Computed values

[PBEsol] HgInH₂O₂ (space group C2): volume = 13 Å³/atom
[PBE] ScNaK₂F₆ (space group P4/mmm): volume = 16 Å³/atom; vs experiment: ScNaK2F6 (Fm-3m): volume = 15.20 Å³/atom (diffraction)
[rigid-ion Morse (force field)] eskolaite (Cr₂O₃), -3% biaxial strain in the (0001) plane: volume = 9 Å³/atom; vs experiment: unstrained Cr2O3 (R-3c): volume = 9.66 Å³/atom (diffraction)
[r2SCAN] GaIn₃Te₃Se (space group Immm), +0.8% uniaxial strain along [100]: volume = 28 Å³/atom
[PBEsol] NiAs-type MoN (space group P6₃/mmc): volume = 10 Å³/atom; vs experiment: MoN (P63mc): volume = 10.01 Å³/atom (diffraction)
[PET-OMAD-S (machine-learned potential)] NiSe (space group P4₂/mmc): volume = 18 Å³/atom; vs experiment: NiSe (P63/mmc): volume = 15.51 Å³/atom (diffraction)
[PBE] Zr₃Hf₃O₂ (space group C2), -1% biaxial strain in the (001) plane: volume = 18 Å³/atom
[PBE] AuPdTi₂ (space group Pmm2): volume = 16 Å³/atom
[PBE+U] BiNi₂NaO₄ (space group P4/nmm): volume = 15 Å³/atom
[PBE] Co₂MoHfSi₂ (space group Pmc2₁), +0.75% biaxial strain in the (001) plane: volume = 14 Å³/atom
[PBEsol] TaNb₂TiO₈ (space group Pm), +0.8% biaxial strain in the (010) plane: volume = 11 Å³/atom
[PET-OMAD-S (machine-learned potential)] ZrWPBr (space group Pmm2): volume = 24 Å³/atom